DFT results

PET-MAD-S 1.6 (machine-learned potential) run on K₆ZnTe₄ (space group P6₃mc, hexagonal) finished: B0 = 16 GPa
PET-MAD-S 1.6 (machine-learned potential) run on zinc blende gallium(III) antimonide finished: volume per atom = 29 Å^3/atom
HSE06@PBE run on Zr₃Si₃N₈ (space group R3, rhombohedral), uniaxial strain ε = +1.6% along [0001] finished: theoretical direct band gap = 3.781 eV
PBE+D3(BJ) run on TiSnS₄ (space group P3m1, trigonal), uniaxial strain ε = -0.75% along [112̄0] finished: energy relative to the unstrained structure = 0.520 meV/atom, uniaxial stress σ (positive in tension) = -0.980 GPa
GGA-PBEsol run on Lu₆GaAlC₂ (space group P4/mmm, tetragonal) finished: E_f = -0.5 eV per atom
GGA-PBE run on Sn2Ge3SiN8 (space group C2) finished: minimum distance from Si to its nearest neighbors = 1.768 Å, longest Si–neighbour distance in the first coordination sphere = 1.768 Å
revPBE run on tetragonal indium(II) telluride, under 8 GPa (remark: doubtful: the k-mesh, or the interpolation on it, may be too coarse) finished: volume per atom = 28 Å^3/atom; vs experiment: InTe (Fm-3m) at ambient pressure: volume = 29.22 Å³/atom (diffraction)
GW (G₀W₀@PBEsol) run on Sr₂BN₂Br (space group R3̄m, rhombohedral) finished: theoretical bandgap energy = 4.0 eV
GGA-PBEsol run on Fe₂RhCo (space group Cmmm, orthorhombic), (100)-plane biaxial strain: +0.5% finished: net magnetic moment μ = 2.1 μ_B/atom
GGA-PBEsol run on PdNi₂Si₆ (space group I4/mmm, tetragonal), under 4.5 GPa finished: volume per atom = 14 Å^3/atom
r2SCAN+D4 run on diantimony trisulfide (space group R3̄m, rhombohedral), (0001)-plane biaxial strain: +0.75% finished: energy relative to the unstrained structure = 0.939 meV/atom, ⟨σ∥⟩ (tension positive) = 0.843 GPa
GGA-PBEsol run on orthorhombic dinickel silicide, uniaxial strain ε = -0.5% along [001] finished: longest Ni–neighbour distance in the first coordination sphere = 2.672 Å, mean ε_trans = 0.178 %
PET-OMAD-S (machine-learned potential) run on PTaO₄ (space group Cmmm, orthorhombic), uniaxial strain ε = +2% along [010] (remark: without LO-TO splitting) finished: ω_max(Γ) = 741 cm⁻¹
GGA-PBEsol run on TiSnSe₄, sheet finished: vacuum work function = 5.7 eV
GGA-PBE run on L21 TiCo₂Sn, under 3 GPa (remark: doubtful) finished: average DOS within approximately ±0.2 eV of the Fermi level = 0.309 states/eV per atom
GGA-PBEsol run on CdMg2CoO4 (space group Pm) finished: average distance from the Co site to its 4 nearest neighbors = 1.989 Å
PW91 run on CrNi₃ (space group I4/mmm, tetragonal), under 6 GPa finished: net magnetic moment μ = 0.3 μ_B/atom
RPBE run on Mg₃PbS₄ (space group Pm3̄m, cubic), lattice parameters set to Mg₃CdS₄ values finished: average DOS within approximately ±0.2 eV of the Fermi level = 0.024 states/eV per atom
PBE0@PBE run on corundum-type diindium trioxide (space group R3̄c, rhombohedral), (0001)-plane biaxial strain: +2% finished: theoretical bandgap energy = 2.9 eV; vs experiment: unstrained In2O3 (corundum (α), R-3c): optical gap = 3.7 eV
r²SCAN run on Ta₂Nb₂AsP₃ (space group Pmm2, orthorhombic), uniaxial strain ε = +1.2% along [100] finished: longest Ta–neighbour distance in the first coordination sphere = 2.608 Å, mean ε_trans = -0.368 %
GGA-PBE run on karrooite (magnesium dititanate), (001)-plane biaxial strain: -2% finished: a-axis length = 3.678 Å, b = 9.619 Å, cell parameter along the c axis = 10.30 Å, crystallographic density Dx = 3.647 g/cc, mean nearest-neighbour (NN) spacing = 1.878 Å, minimum distance from Mg to its nearest neighbors = 2.003 Å; vs experiment: MgTi2O5 (Cmcm): a = 3.745, b = 9.749, c = 9.991 Å (powder XRD, on the paper's own axes); unstrained MgTi2O5 (Cmcm): density = 3.66 g/cm³ (theoretical full density)
MS2 run on L12 TiPt3 (space group Pm-3m), +2.4% biaxial strain in the (001) plane finished: average DOS within approximately ±0.2 eV of the Fermi level = 0.355 states/eV per atom, avg. Fermi velocity vF = 2.971 10⁵ m/s
HSE run on ScPb₂BiO₆ (space group Amm2, orthorhombic), lattice parameters set to ScPb₂TaO₆ values finished: theoretical bandgap energy = 1.0 eV
rev-vdW-DF2 run on ZnGeO₂ (space group P4mm, tetragonal), lattice parameters set to PtGeO₂ values finished: electron band mass = 0.55 m_0